DFT results

hexagonal SnTiO4 (space group P63mc) was studied in PBE, where its calculated smallest direct gap equals 3.960 eV.
tetragonal Ga2Pt2Y (space group I4/mmm) was studied in PET-OMat-S (machine-learned potential) (remark: without LO-TO splitting), where its top optical phonon equals 267 cm⁻¹.
rhombohedral Tl4C3 (space group R-3m) was studied in LDA, where its elastic constant C33 equals 117.6 GPa, its elastic constant C44 equals 26.79 GPa, its Poisson's ratio (Hill average) equals 0.325, its longitudinal speed of sound in a polycrystal equals 3.434 km/s, its transverse speed of sound in a polycrystal equals 1.750 km/s and its elastic Debye temperature equals 221.4 K.
Within PET-OMat-S (machine-learned potential), monoclinic CoFe2Mn (space group P2/m) (-2% biaxial strain in the (001) plane) is found to have an energy relative to the unstrained cell of 8.275 meV/atom and a mean in-plane stress, positive in tension of -6.227 GPa.
Within PET-OMAD-S (machine-learned potential), rhombohedral Sn3CdS2Se2 (space group R-3m) (+0.5% biaxial strain in the (0001) plane) is found to have a volume of 24 Å³ per atom.
cubic Ca (calcium metal) (space group Fm-3m) (at 8 GPa) was studied in PBEsol+D3(BJ), where its volume equals 29 Å³ per atom.
monoclinic V2NbTaO10 (space group Pm) (+3.38% shear strain between [010] and [100]) was studied in PW91, where its hole mass (harmonic mean over directions) equals 2.571 m_e, its energy relative to the unstrained cell equals 1.881 meV/atom and its shear stress equals 1.382 GPa.
Within PBE, alpha-elemental tin (space group Fd-3m) is found to have a volume of 37 Å³ per atom. As measured, it has a volume of 34.19 Å³/atom (diffraction).
rhombohedral Al2In2NSb3 (space group R3m) was studied in PBE, where its energy of formation equals 0.1 eV per atom.
Within BLYP, hexagonal Hg2Sr2CTe (space group P-6) (at 0.5 GPa) is found to have a density of states within about 0.4 eV of the Fermi level of 0.271 states/eV per atom.
Within PBE, trigonal GaInCu2O4 (space group P-3m1) is found to have a volume of 13 Å³ per atom.
Within rSCAN, tetragonal Ni2Pt3Co5 (space group P4/mmm) is found to have a density of states within about 0.2 eV of the Fermi level of 0.976 states/eV per atom, a spin polarisation near the Fermi level of -68.63 % and a largest spin moment on one atom of 2.069 μB.